Computed values

HSE06 gives a (100)-oriented surface of Sr2Pt2Pd2P3 (I-4m2) (8.3 Å thick film) a calculated E_gap of 0.00 eV. PBEsol+DMFT gives Mn4AlGa3Ge4 (I4mm) a calculated E_gap of 0.00 eV. r²SCAN predicts that a (100)-oriented surface of SrSiAs2O8 (C2/m) (11.8 Å thick film) has a calculated E_gap of 0.00 eV. HSE06 predicts that Cu4TiGeSe6 (Cm) has a calculated E_gap of 0.68 eV. optB88-vdW gives NaTaOCl4 (C2/m) a calculated E_gap of 2.61 eV. HSE06 gives Mg4Pt3 (R-3m) a calculated E_gap of 0.00 eV. HSE06 gives La6AlTe2 (P-62m) a calculated E_gap of 0.00 eV. HSE06 gives HfTa2WSi2 (Fmm2) a calculated E_gap of 0.00 eV. HSE06 gives a (010)-oriented surface of GaO (gallium monoxide) (Immm) (7.9 Å thick film) a calculated E_gap of 3.22 eV. r2SCAN+SOC predicts that Hf3N (R-3c) has a calculated E_gap of 0.00 eV. r²SCAN predicts that a (100)-oriented surface of LiCdPSe4 (I-4) (9.3 Å thick film) has a calculated E_gap of 2.28 eV. BLYP predicts that a thin (110)-oriented layer of YScCu (film thickness ~12 Å, plane indexed on the ordered lattice, Ag replacing the outermost Cu atoms) has a calculated E_gap of 0.00 eV. r²SCAN gives the (100) surface of Sr3Al2SnGe (Imm2) (4.3 Å film) a calculated E_gap of 0.00 eV. HISS gives a (110)-oriented surface of Ti2TaMn (P4/mmm) (16.8 Å thick film) a calculated E_gap of 0.00 eV. r²SCAN gives a (010)-oriented surface of PdAuBi4 (P21/c) (13.6 Å thick film) a calculated E_gap of 0.00 eV. HSE06 gives Ba3Cu2O5 (Immm) a calculated E_gap of 0.00 eV. HSE06 gives the (100) surface of In5GaSb6 (C2) (20.5 Å film) a calculated E_gap of 0.81 eV. PBEsol+DMFT predicts that a (0001)-oriented surface of C40 niobium digermanide (6.8 Å thick film) has a calculated E_gap of 0.00 eV. As measured, bulk NbGe2 (P6222) has a band gap of 0 eV (a metal, no gap). HSE06 predicts that Sn2Ge3C (Cm) has a calculated E_gap of 0.00 eV. HSE06 predicts that a thin (11-20)-oriented layer of Mn2FeCo (thickness ≈ 7 Å, Ni substituted for the outermost Mn) has a calculated E_gap of 0.00 eV. HSE06 gives the (110) surface of La2InGa (Fm-3m) (16.2 Å film) a calculated E_gap of 0.00 eV. HISS+SOC gives the (100) surface of AgPSe (Pnma) (18.4 Å film) (remark: doubtful) a calculated E_gap of 0.26 eV. HSE06 gives a (110)-oriented surface of Pb4GeTe5 (I4) (14.2 Å thick film) a calculated E_gap of 1.59 eV. LDA predicts that a (110)-oriented surface of Pb2Sn4S3Se3 (P2/m) (7.2 Å thick film) has a calculated E_gap of 0.43 eV.